Task: estimate the r2SCAN meta-GGA result for a neutral missing Ti atom in Ti4Cr2Ge5 [Ibam].
Answer: ΔM_tot per vacancy 0.00 μ_B

Q: What does r2SCAN meta-GGA give for Y3Pt2Ga9 [Immm]?
A: The average volume per atom is 18.3 Å³ per atom.

Task: estimate the HSE06 hybrid DFT result for Ag2HgSnTe3S [Cm].
Answer: calculated energy band gap 0.41 eV

Task: estimate the r2SCAN meta-GGA result for Zn3Ru4O12 [Im-3].
Answer: maximum local magnetic moment 1.31 μ_B, Js 0.57 T, abs(P(EF)) 100 % and energy of the lowest non-ferromagnetic order relative to the ferromagnetic state 37 meV per magnetic atom

Task: estimate the HSE06 hybrid DFT result for ZnInAsSe [R3m].
Answer: calculated energy band gap 0.95 eV

Task: estimate the r²SCAN+rVV10 result for the (100) NaAlSi2O6 jadeite surface.
Answer: surface energy γ 1.31 J m⁻²

Q: What does r2SCAN meta-GGA give for Pd2Se3 [Pmmn]?
A: The ρ_calc is 6.00 g/cc, the decomposition energy (negative if stable) is 10 meV/atom and the energy of cohesion is 3.50 eV/atom.

Q: What does r²SCAN+rVV10 give for HfTeS [P3m1]?
A: The ΔEf is -1.38 eV/atom.

Q: What does B3LYP give for HfSn15O32 [Fmmm]?
A: The magnetic moment per atom is 0.00 μB per atom.

Task: estimate the r2SCAN meta-GGA result for the (10-14) Sr2ZnSn3 surface [P63/mmc].
Answer: adsorption energy of intact H2 (r²SCAN) -0.11 eV

In experiments on Zn (P63/mmc), the volume is 15.21 Å³/atom (diffraction).
Task: estimate the r²SCAN+rVV10 result for hcp Zn [P63/mmc].
Answer: average volume per atom 14.1 Å³ per atom

Task: estimate the r2SCAN meta-GGA result for the (102) ordered FeGe0.5Si0.5 surface [P4/mmm] (no spin).
Answer: surface energy γ 1.42 J m⁻²

Task: estimate the HSE06 hybrid DFT result for AgSbTeO6 [P-31c].
Answer: minimum direct CB1–CB2 splitting near the CBM (HSE06, up to 5 eV) 0.99 eV

Task: estimate the optB86b-vdW result for Mg2RhCu3 [R-3m].
Answer: average volume per atom 14.6 Å³ per atom

Q: What does HSE06 with spin-orbit coupling give for ordered In0.125Ga0.875Sb [F-43m]?
A: The bandgap calculated using HSE06 with SOC is 0.37 eV, the split-off energy Δ0 at the valence-band maximum in HSE06 is 0.788 eV, the spin splitting at the top of the valence band with the HSE06 hybrid functional is 0.000 meV, the HSE06 spin splitting at the conduction band minimum is 0.000 meV, the HSE06 linear spin-splitting constant α_CBM is 0.00 eV Å and the Rashba character of the spin texture around the conduction band minimum in HSE06 is 0.00 %.

Task: estimate the r²SCAN+U result for a (100)-oriented surface of CaFeO(AsO4) [C2/c].
Answer: surface energy γ 0.44 J m⁻²

Q: What does r2SCAN meta-GGA give for L12 LuAl3 [Pm-3m]?
A: The bulk elastic modulus is 88 GPa.

Q: What does HSE06 with spin-orbit coupling give for KBi2CuS4 [Cmc21]?
A: The calculated energy band gap is 0.66 eV.

Task: estimate the r2SCAN meta-GGA result for the (210) cubic strontium titanium trioxide surface [Pm-3m].
Answer: surface energy γ 1.26 J m⁻²

Task: estimate the r2SCAN meta-GGA result for barium gallate [P21].
Answer: ΔEf -2.45 eV/atom

Task: estimate the r2SCAN meta-GGA result for PrCuSe2 [P21/c].
Answer: shear modulus 34 GPa and E-modulus 87 GPa

Q: What does r2SCAN meta-GGA give for a neutral missing C atom in ZrTa5C6 [C2/m]?
A: The energy to create a vacancy of the most electronegative constituent is 0.65 eV and the ΔM_tot per vacancy is 0.00 μ_B.

Task: estimate the r2SCAN meta-GGA result for the (0001) ordered W0.875Mo0.125 surface [R-3m].
Answer: E_vac − EF 4.12 eV

Task: estimate the r²SCAN+U result for Y7Mn8SiTe8O48 [P1] (remark: the magnetic order is undecided).
Answer: magnetic moment per atom 0.12 μB per atom

Q: What does r²SCAN+rVV10 give for a neutral missing Te atom in AlSiTe [R-3m]?
A: The ΔM_tot per vacancy is 0.00 μ_B.

Q: What does r2SCAN meta-GGA give for nickel(II) metavanadate [P-1]?
A: The shear modulus is 64 GPa and the E-modulus is 162 GPa.

Task: estimate the RPBE result for the (100) PtSnTe surface [Pca21] (slab: large).
Answer: *OH adsorption energy ΔE from RPBE -0.05 eV, *OOH adsorption energy ΔE from RPBE 3.37 eV and E_ads(OH) − E_ads(OOH) (RPBE) -3.417 eV

Task: estimate the RPA on RPBE's orbitals, for r²SCAN+rVV10's lowest face result for Ti3TaAl2C2 [P3m1].
Answer: surface energy γ (RPA) 2.27 J m⁻²

Q: What does r²SCAN+rVV10, averaged at 300 K give for orthorhombic beryllium silicon nitride [Pna21]?
A: The direction-averaged hole mass is 1.65 m_0.

Q: What does r2SCAN meta-GGA give for a neutral N vacancy in V4GaN2 [Cmcm]?
A: The ΔM_tot per vacancy is 0.17 μ_B.

Q: What does r²SCAN+rVV10 give for the (110) ZrTi2Ge surface [P42/n]?
A: The E_vac − EF is 3.60 eV.

Q: What does r²SCAN+rVV10 give for BeB2C2 [Pmmn]?
A: The shear modulus is 164 GPa and the E-modulus is 389 GPa.